Calculated properties

GGA-PBEsol gives orthorhombic Nd<sub>2</sub>Co<sub>2</sub>Al [Immm, No. 71] (P = 5 GPa) an electronic density of states near the Fermi level (within about 0.2 eV) of 2.830 states/eV per atom, a near-E<sub>F</sub> spin polarization of 75.89 % and a largest atomic spin magnetic moment of 2.984 Bohr magnetons.
HSE predicts that tetragonal Au<sub>5</sub>NiBi [P4/mmm, No. 123] has a lowest zone-centre optic mode frequency (negative when imaginary) of 45.43 cm-1.
r²SCAN predicts that orthorhombic FeS3U [Cmcm] (+0.8% uniaxial strain along [001]) (remark: doubtful: the cell isn't fully relaxed) has a magnetic moment per atom of 1.2 Bohr magnetons per atom.
mTASK predicts that orthorhombic ZrCrSi<sub>4</sub>C<sub>6</sub> [Pmm2, No. 25] has a magnetic moment per atom of 0.2 Bohr magnetons per atom.
r²SCAN+rVV10 predicts that orthorhombic GeS [Pnma] (+5.4% shear strain between [100] and [010]) (remark: doubtful) has an electron effective mass of 0.29 m0.
AK13 gives trigonal ZrMo<sub>2</sub>O<sub>8</sub> [P-3m1, No. 164] (uniaxial strain ∥ [1-100]: +2%, transverse dimensions constant) an electron effective mass of 0.97 m0.
r²SCAN gives rhombohedral Hg<sub>2</sub>Zn<sub>5</sub>S<sub>5</sub>Se<sub>2</sub> [R3m, No. 160] (+1.6% equibiaxial strain in (0001)) a volume per atom of 23 A^3/atom.
r²SCAN gives trigonal Pd<sub>3</sub>In<sub>2</sub> [P-3m1, No. 164] an electronic density of states near the Fermi level (within about 0.2 eV) of 0.450 states/eV per atom.
TASK gives rhombohedral CdGeO<sub>3</sub> [R-3c, No. 167] a calculated band-gap energy of 2.7 eV.
SevenNet-0 (machine-learned potential) predicts that tetragonal Sr<sub>2</sub>HfSnO<sub>6</sub> [P4/mmm, No. 123] has a volume per atom of 14 A^3/atom.
r²SCAN predicts that orthorhombic MgB<sub>4</sub> [Pnma, No. 62] (+2.4% biaxial strain in (100), no Poisson relaxation) has an electron effective mass of 0.44 m0.
r²SCAN gives monoclinic LiSe<sub>8</sub> [Cm, No. 8] (remark: doubtful: the average over energy may be far from the value at the Fermi level itself, and can even change the other way) an electronic density of states near the Fermi level (within about 0.2 eV) of 0.255 states/eV per atom.
r²SCAN+rVV10 gives orthorhombic Ru<sub>4</sub>Co<sub>2</sub>MnNi [Amm2, No. 38] an electronic density of states near the Fermi level (within about 0.2 eV) of 1.109 states/eV per atom, a near-E<sub>F</sub> spin polarization of -3.30 % and a largest atomic spin magnetic moment of 3.184 Bohr magnetons.
PET-OMat-S+D3(BJ) (machine-learned potential) gives tetragonal InAgSe<sub>2</sub> [P-42<sub>1</sub>m, No. 113] (at the lattice parameters of YAgSe<sub>2</sub>) an elastic stiffness constant C<sub>44</sub> of 9.05 GPa, a ν<sub>H</sub> of 0.384, a v<sub>L</sub> (polycrystal) of 3.203 km s⁻¹, a S-wave velocity of the polycrystalline material of 1.391 km s⁻¹ and a Debye temperature Θ<sub>D</sub> from the average sound velocity of 163.4 K. Measurements on unstrained InAgSe2 (chalcopyrite, I-42d) find a Debye temperature of 138 K (single crystal). Measurements on unstrained InAgSe2 (tetragonal chalcopyrite, I-42d) find a longitudinal speed of sound of 3.296 km/s (ceramic, ultrasonic resonance interference) and a transverse speed of sound of 1.515 km/s (ceramic, ultrasonic resonance interference).
HSE12s gives BaBiO3 [Pm-3m] (at 6 GPa) a calculated band-gap energy of 0.0 eV.
optB88-vdW gives Y2Cu2Cd [Immm] a volume per atom of 21 A^3/atom.
AM05 predicts that Pb3WO6 [Fm-3m] (at 3 GPa) (remark: doubtful: the gap is so narrow that the bands may be crossed or inverted) has a calculated band-gap energy of 0.1 eV.
mTASK gives trigonal Hf3SSeTe4 [P3m1] (+1.6% biaxial strain in the (0001) plane, other dimensions held) (remark: doubtful: the gap is so narrow that the bands may be crossed or inverted) a calculated band-gap energy of 0.1 eV.
r²SCAN+rVV10 predicts that monoclinic W<sub>2</sub>ZrS<sub>5</sub>Te [Cm, No. 8] (remark: doubtful: it includes the strain energy of another functional's geometry) has a formation enthalpy of -1.0 eV per atom.
DFT-LDA gives trigonal ZrMo<sub>2</sub>Se<sub>2</sub>Te<sub>4</sub> [P3m1, No. 156] (remark: doubtful: it includes the strain energy of another functional's geometry) a formation enthalpy of -0.5 eV per atom.
GGA-PBEsol gives C22H25Br2NO2S2Pb [P-1] (remark: doubtful: it includes the strain energy of another functional's geometry) a formation enthalpy of -0.1 eV per atom.
vdW-DF-C09 predicts that rhombohedral Zr<sub>4</sub>NbC<sub>3</sub>N<sub>2</sub> [R-3m, No. 166] has an electronic density of states near the Fermi level (within about 0.2 eV) of 0.232 states/eV per atom.
r²SCAN+D4 gives monoclinic C<sub>28</sub>H<sub>18</sub>N<sub>2</sub>O<sub>2</sub> [P2<sub>1</sub>/c, No. 14] (P = 6 GPa) (remark: doubtful: the gap is so narrow that the bands may be crossed or inverted) a calculated direct gap E<sub>g</sub>,dir of 0.074 eV. As measured, C28H18N2O2 (P21/c) has an optical gap of 1.7 eV (film, UV-vis absorption edge).
r²SCAN gives orthorhombic Ba<sub>2</sub>Cr<sub>4</sub>As<sub>4</sub>N [Pmmm, No. 47] (FM state) a volume per atom of 21 A^3/atom.